Computed values

At the r2SCAN+rVV10 level, ScVC2 in R-3m (+0.75% biaxial strain in the (0001) plane) shows a density of states within about 0.2 eV of the Fermi level of 0.194 states/eV per atom and a mean Fermi velocity of 4.420 10⁵ m/s.
According to LDA, orthorhombic CSiSnTi in Pmm2 has a density of states within about 0.2 eV of the Fermi level of 1.025 states/eV per atom, a mean Fermi velocity of 2.192 10⁵ m/s, a largest spin moment on one atom of 0.001 μB and a spin polarisation near the Fermi level of -2.64 %.
According to PBE, rhombohedral As4BGa3 in R3m (constrained to the In3BAs4 lattice) (remark: doubtful) has a density of states within about 0.2 eV of the Fermi level of 0.028 states/eV per atom.
At the r2SCAN+rVV10 level, tetragonal NTi in I4/mmm shows a density of states within about 0.2 eV of the Fermi level of 0.409 states/eV per atom, a mean Fermi velocity of 4.866 10⁵ m/s, a spin polarisation near the Fermi level of -16.80 % and a largest spin moment on one atom of 0.221 μB.
At the PBE level, monoclinic CoNi3Si4 in Pm shows a density of states within about 0.2 eV of the Fermi level of 0.292 states/eV per atom.
According to PBE, δ′-NTi2 (-0.8% isotropic strain within the (001) plane) has a density of states within about 0.2 eV of the Fermi level of 0.426 states/eV per atom, an energy relative to the unstrained cell of 2.394 meV/atom and a mean in-plane stress, positive in tension of -3.744 GPa.
According to LDA, 3R-NbSe2 in R3m (-4.5% isotropic strain within the (0001) plane) has a density of states within about 0.2 eV of the Fermi level of 0.854 states/eV per atom and a mean Fermi velocity of 2.505 10⁵ m/s.
At the LAK level, Hf3VCN3 in Amm2 (+3% shear strain between [010] and [001]) shows a density of states within about 0.2 eV of the Fermi level of 0.277 states/eV per atom, a spin polarisation near the Fermi level of 18.89 % and a largest spin moment on one atom of 1.919 μB.
According to PBEsol, a sheet of NbO2 (+0.8% uniaxial strain along a shortest lattice vector) (remark: doubtful: the cells may differ in a second way, such as a distortion that only some of them made, so their differences needn't come from the stated change) has a density of states within about 0.2 eV of the Fermi level of 0.678 states/eV per atom, an energy relative to the unstrained cell of -0.709 meV/atom and a uniaxial stress, positive in tension of 0.715 N/m.
According to PBE, monoclinic Ni2PdPt in P2/m (constrained to the CoPtNi2 lattice) has a density of states within about 0.2 eV of the Fermi level of 1.457 states/eV per atom, a mean Fermi velocity of 2.740 10⁵ m/s, a spin polarisation near the Fermi level of -66.79 % and a largest spin moment on one atom of 0.795 μB.
According to LDA, Ta in Im-3m has a density of states within about 0.2 eV of the Fermi level of 1.275 states/eV per atom and a mean Fermi velocity of 6.347 10⁵ m/s.
According to r2SCAN, orthorhombic Hf2MoN4Zr in Pmm2 has a density of states within about 0.2 eV of the Fermi level of 0.327 states/eV per atom.
At the PBE level, trigonal AsPdRe in P31m (remark: doubtful) shows a density of states within about 0.2 eV of the Fermi level of 0.867 states/eV per atom.
According to PBEsol, tetragonal La2O6RuSc in I4/m (constrained to the La2RuAlO6 lattice) has a density of states within about 0.2 eV of the Fermi level of 0.401 states/eV per atom, a spin polarisation near the Fermi level of -86.65 % and a largest spin moment on one atom of 0.719 μB.
According to PBEsol, rhombohedral Cr2OSe in R-3m (constrained to the Mn2OSe lattice) has a density of states within about 0.2 eV of the Fermi level of 0.688 states/eV per atom, a mean Fermi velocity of 2.994 10⁵ m/s, a spin polarisation near the Fermi level of 53.82 % and a largest spin moment on one atom of 3.062 μB.
At the r2SCAN level, trigonal Al2CGeMg in P3m1 shows a density of states within about 0.2 eV of the Fermi level of 0.121 states/eV per atom.
At the PBE level, orthorhombic CNTi2 in Pmm2 (+1.2% isotropic strain within the (100) plane) shows a density of states within about 0.2 eV of the Fermi level of 0.756 states/eV per atom, a mean Fermi velocity of 2.192 10⁵ m/s, an energy relative to the unstrained cell of 4.688 meV/atom and a mean in-plane stress, positive in tension of 5.803 GPa.
At the rev-vdW-DF2 level, PbSnSbCl in Amm2 shows a density of states within about 0.2 eV of the Fermi level of 0.341 states/eV per atom and a mean Fermi velocity of 6.781 10⁵ m/s.
At the r2SCAN level, rutile O2Ru (at 4.5 GPa) shows a density of states within about 0.2 eV of the Fermi level of 0.480 states/eV per atom.
At the PBE level, cubic Sn in Ia-3 shows a density of states within about 0.2 eV of the Fermi level of 0.306 states/eV per atom.
According to RPBE, TiNbAl6 in C2/m has a density of states within about 0.2 eV of the Fermi level of 0.328 states/eV per atom.
According to r2SCAN+D3(BJ), cubic AuLi2Sn in F-43m has a density of states within about 0.2 eV of the Fermi level of 0.238 states/eV per atom and a mean Fermi velocity of 11.03 10⁵ m/s.
According to PBE, a nanosheet of S3SeTaW (+1% in-plane uniaxial strain perpendicular to the shortest lattice vector) has a density of states within about 0.2 eV of the Fermi level of 0.479 states/eV per atom, an energy relative to the unstrained cell of 1.019 meV/atom and a uniaxial stress, positive in tension of 1.101 N/m.
According to PBEsol, orthorhombic AsGaNi2 in Pmn21 has a density of states within about 0.2 eV of the Fermi level of 0.393 states/eV per atom.
According to PBE, rhombohedral CHfNZr in R3m (-2.4% isotropic strain within the (0001) plane) has a density of states within about 0.2 eV of the Fermi level of 0.245 states/eV per atom and a mean Fermi velocity of 8.468 10⁵ m/s.
According to SCAN, Cd7Ge in P4/mmm has a density of states within about 0.2 eV of the Fermi level of 0.382 states/eV per atom.
According to PBEsol, B2 AlNi in Pm-3m has a density of states within about 0.2 eV of the Fermi level of 0.413 states/eV per atom, a mean Fermi velocity of 7.030 10⁵ m/s, a shear modulus (Hill average) of 78.39 GPa, a Young's modulus (Hill average) of 204.6 GPa, an elastic constant C11 of 223.8 GPa and an elastic constant C12 of 150.2 GPa. Measurements on it find a shear modulus of 71.5 GPa (polycrystal, 295 K), a Young's modulus of 188 GPa (polycrystal, 298 K), a C11 of 211.5 GPa (B2) and a C12 of 143 GPa (B2, single crystal, 298 K).
According to PBEsol, hexagonal Fe5Ni in P-6m2 has a density of states within about 0.2 eV of the Fermi level of 1.334 states/eV per atom, a spin polarisation near the Fermi level of 8.03 % and a largest spin moment on one atom of 1.045 μB.
At the PBE level, orthorhombic Co2O3Sr in Cmmm (+0.8% isotropic strain within the (010) plane) shows a density of states within about 0.2 eV of the Fermi level of 0.884 states/eV per atom, a spin polarisation near the Fermi level of -71.09 %, a largest spin moment on one atom of 1.526 μB, an energy relative to the unstrained cell of 0.553 meV/atom and a mean in-plane stress, positive in tension of 1.214 GPa.
At the vdW-DF-cx level, tetragonal ordered Ta0.5Nb0.5S4 in P422 (strained +2.4% in shear between [100] and [001]) shows a density of states within about 0.2 eV of the Fermi level of 0.255 states/eV per atom.
At the WC level, Ti2CdPb in Pmmm (-0.75% biaxial strain in the (001) plane) shows a density of states within about 0.2 eV of the Fermi level of 0.829 states/eV per atom, a mean Fermi velocity of 3.095 10⁵ m/s, an energy relative to the unstrained cell of 1.347 meV/atom and a mean in-plane stress, positive in tension of -1.585 GPa.
According to SCAN, fluorite-type Al2Cu in Fm-3m has a density of states within about 0.2 eV of the Fermi level of 0.268 states/eV per atom and a mean Fermi velocity of 11.97 10⁵ m/s.